Computed values

Ba3YHf2O9 (No. 164)
functional: r2SCAN meta-GGA
average volume per atom: 15.4 Å³/atom

Fr2AgI5 (Fmmm)
functional: r2SCAN+rVV10
average volume per atom: 47.4 Å³/atom

Cs3AtCl2 (No. 164)
functional: r2SCAN+rVV10
average volume per atom: 46.8 Å³/atom

Gd7CoI12 (P1)
functional: r2SCAN+rVV10
average volume per atom: 36.5 Å³/atom
measured: Gd7CoI12 (R-3): volume 36.61 Å³/atom (110 K, diffraction)

LaRh3PtB (No. 191)
functional: r2SCAN meta-GGA
average volume per atom: 15.9 Å³/atom

C25H30Ag2B2F8N10O2 (P1)
functional: r2SCAN+rVV10
average volume per atom: 9.3 Å³/atom

KMgRhF6 (No. 74)
functional: r2SCAN meta-GGA
average volume per atom: 14.9 Å³/atom

MnSnF6 (No. 149)
functional: r2SCAN+U
average volume per atom: 13.7 Å³/atom
measured: MnSnF6 (R-3): volume 14.93 Å³/atom (diffraction)

Y2PdGa12 (No. 125)
functional: r2SCAN meta-GGA
average volume per atom: 18.5 Å³/atom

La3Ag3Zn (No. 12)
functional: r2SCAN meta-GGA
average volume per atom: 26.7 Å³/atom

Ca4FeSn8 (No. 25)
functional: r2SCAN meta-GGA
average volume per atom: 26.6 Å³/atom

Ti2TaIr (P42/mmc)
functional: r2SCAN meta-GGA
average volume per atom: 16.1 Å³/atom

CrCoP2 (No. 31)
functional: r2SCAN meta-GGA
average volume per atom: 12.3 Å³/atom

Hf2Pt9Ga (No. 123)
functional: r2SCAN meta-GGA
average volume per atom: 15.7 Å³/atom

Sc3Zn3Ga2 (No. 63)
functional: r2SCAN meta-GGA
average volume per atom: 18.0 Å³/atom

LiBa3RuO6 (No. 167)
functional: r2SCAN meta-GGA
average volume per atom: 15.5 Å³/atom

TlNi2S3 (R-3m)
functional: r2SCAN meta-GGA
average volume per atom: 19.5 Å³/atom

Y3SbO7 (Cmcm)
functional: r2SCAN meta-GGA
average volume per atom: 13.2 Å³/atom

LiTiCl4 (No. 10)
functional: r2SCAN+U+rVV10
average volume per atom: 21.5 Å³/atom

Ca2Cu3AlGe4 (No. 115)
functional: r2SCAN meta-GGA
average volume per atom: 17.7 Å³/atom

KPaTe2Cl (No. 11)
functional: r2SCAN+rVV10
average volume per atom: 37.2 Å³/atom

BiInO3 (No. 15)
functional: r2SCAN meta-GGA
average volume per atom: 14.7 Å³/atom
measured: BiInO3 (Pna21): volume 13.99 Å³/atom (diffraction)

Ti3Co2Si3 (Cmcm)
functional: r2SCAN meta-GGA
average volume per atom: 13.4 Å³/atom

Ti2VNi9 (No. 123)
functional: r2SCAN meta-GGA
average volume per atom: 11.3 Å³/atom

Mg2Pd3Au2 (No. 12)
functional: r2SCAN meta-GGA
average volume per atom: 16.1 Å³/atom

Sc2Zn5Ga (No. 63)
functional: r2SCAN meta-GGA
average volume per atom: 16.8 Å³/atom

CsScP2Se7 (No. 5)
functional: r2SCAN+rVV10
average volume per atom: 29.3 Å³/atom

BaSnP2Se8 (No. 147)
functional: r2SCAN+rVV10
average volume per atom: 26.4 Å³/atom

Mg4Zn7 (C2/m)
functional: r2SCAN meta-GGA
average volume per atom: 16.3 Å³/atom
measured: volume 17.24 Å³/atom (diffraction)

C13H20O2 (Cc)
functional: r2SCAN+rVV10
average volume per atom: 8.2 Å³/atom

CoSb2 (Pnnm)
functional: r2SCAN meta-GGA
average volume per atom: 20.1 Å³/atom

LiTl3Cl6 (No. 14)
functional: r2SCAN+rVV10
average volume per atom: 25.6 Å³/atom